Calculated properties

## BiGeScTe₄, freestanding sheet, +0.5% in-plane biaxial strain
HSEsol results
remark: doubtful
ionization energy: 6.24 eV

## β-lithium phosphate [Pmn2₁, orthorhombic], under uniaxial strain of -1% in the [100] direction
mBEEF results
energy relative to the unstrained cell: 0.478 meV/atom
uniaxial stress, positive in tension: -1.155 GPa

## AlCrFe₂ [F-43m, cubic]
r2SCAN-L results
net moment: 1.73 μB/atom
experiment: AlCrFe2 (L21, Fm-3m): saturation moment per atom 0.417 μB (4.2 K)

## Al₂Cu₃Nb₂Rh [P3m1, trigonal]
r²SCAN results
density of states within about 0.2 eV of the Fermi level: 0.441 states/eV per atom

## Cd₃HgSeTe₃ [Cm, monoclinic]
GGA-PBEsol results
remark: without LO-TO splitting
top optical phonon: 164 cm-1

## MnNiPt₆V [Fmm2, orthorhombic]
PET-OMat-S (machine-learned potential) results
volume: 14.6 Å³/atom

## Ag₃AuCu₁₆Hf₄ [P-43m, cubic], external pressure of 4.5 GPa
TM results
theoretical band gap: 0.00 eV

## Ag₂Br₆Te [R-3, rhombohedral]
rev-vdW-DF2 results
volume: 29.1 Å³/atom

## Co₃Ga [Pm-3m, cubic], biaxial ε∥ = +2%, (001) plane
PBEsol+SOC results
density of states within about 0.2 eV of the Fermi level: 1.575 states/eV per atom
largest spin moment on one atom: 1.465 μB
largest orbital moment on one atom, in size: 0.112 μB

## Cs2Sr2PAs [P4mm], -0.75% biaxial strain in the (001) plane
PBE0 results
theoretical band gap: 2.47 eV

## Cd₂HgTe₄Zn [Pm, monoclinic]
GGA-PBEsol results
theoretical smallest direct gap: 0.316 eV

## Cu₂MnSnS₄ (copper manganese tin sulfide) [Fmm2, orthorhombic]
HISS results
net moment: 0.00 μB/atom
experiment: Cu2MnSnS4 (I-42m): saturation moment per atom 0.5875 μB (in a saturating field, 1.4 K, vibrating-sample magnetometry)

## NiSSi [Pca2₁, orthorhombic]
GGA-PBEsol results
mean electron mass: 0.97 m_e

## Cs2NaVI6 [P-3m1], +4.5% shear strain between [1-100] and [0001]
LDA results
theoretical band gap: 0.00 eV

## Hf₂S₁₀SnTi₂ [C2/m, monoclinic], biaxial ε∥ = +0.8%, (100) plane
r2SCAN+D3(BJ) results
hole mass (harmonic mean over directions): 0.740 m_e
energy relative to the unstrained cell: 0.732 meV/atom
mean in-plane stress, positive in tension: 0.792 GPa

## Cd₂S₇Zn₅ [R3m, rhombohedral]
Stillinger-Weber (force field) results
volume: 21.1 Å³/atom